First-principles data

r²SCAN+D3(BJ) predicts that Ti3Sn2S5Se5 (P3m1) (at 4 GPa) has a N(E) within ~0.4 eV of EF of 0.227 states/eV per atom.
AM05 gives NbMo3 (Immm) a N(E) within ~0.4 eV of EF of 0.554 states/eV per atom.
HISS predicts that Sr8RuPt3 (Pm-3m) has a N(E) within ~0.4 eV of EF of 0.541 states/eV per atom, a Hill shear modulus of 12.71 GPa, a Hill Young's modulus EH of 33.88 GPa, an elastic constant C11 of 79.48 GPa, an elastic constant C12 of 10.85 GPa and an elastic constant C44 of 5.56 GPa.
HSE06 hybrid DFT predicts that TaTe (P-6m2) has a N(E) within ~0.4 eV of EF of 0.551 states/eV per atom and a Γ-point frequency of the computational cell's topmost phonon branch of 210.6 cm^-1.
MS-B86bl predicts that SrCu5 (F-43m) has a N(E) within ~0.4 eV of EF of 0.484 states/eV per atom.
OFR2 gives L10 CoPt a N(E) within ~0.4 eV of EF of 1.018 states/eV per atom, a near-EF spin polarization of -56.17 % and a maximum local spin moment of 1.919 Bohr magnetons. Experiment gives CoPt (P4/mmm) an ordered moment of 1.7 μB (for Co, on a powder).
r2SCAN meta-GGA predicts that VMoIr6 (Fm-3m) has a N(E) within ~0.4 eV of EF of 0.718 states/eV per atom, a Hill shear modulus of 230.4 GPa, a Hill Young's modulus EH of 568.6 GPa, a Γ-point frequency of the computational cell's topmost phonon branch of 218.7 cm^-1, an energy of mixing ΔE_mix (reference states: VIr3 and MoIr3, both in space group Pm-3m) of -3.656 meV atom⁻¹ and a νH of 0.234.
HSEsol predicts that InGaSb2P4 (Amm2) has a N(E) within ~0.4 eV of EF of 0.214 states/eV per atom.
optB88-vdW predicts that Nb8Ni3Ru (C2/m) ((001) in-plane biaxial strain of -1%) has a N(E) within ~0.4 eV of EF of 0.995 states/eV per atom.
GFN1-xTB (tight binding) predicts that MgTi2O4 spinel (Fd-3m) (+3% (110) biaxial strain, out-of-plane dimension fixed) has a N(E) within ~0.4 eV of EF of 1.227 states/eV per atom, an energy relative to the unstrained structure of 14.29 meV atom⁻¹ and an avg. in-plane stress (+ = tension) of 7.156 GPa.
HSE06 hybrid DFT predicts that Y6CrIn2N3 (C2/m) has a N(E) within ~0.4 eV of EF of 0.439 states/eV per atom, a near-EF spin polarization of 3.56 %, a maximum local spin moment of 4.694 Bohr magnetons and an energy of mixing ΔE_mix (reference states: Y2InN and Y2CrN, both in space group R-3m) of -7.385 meV atom⁻¹.
HSE06 hybrid DFT predicts that Ti4NbMo3C4 (R3m) has a N(E) within ~0.4 eV of EF of 0.555 states/eV per atom.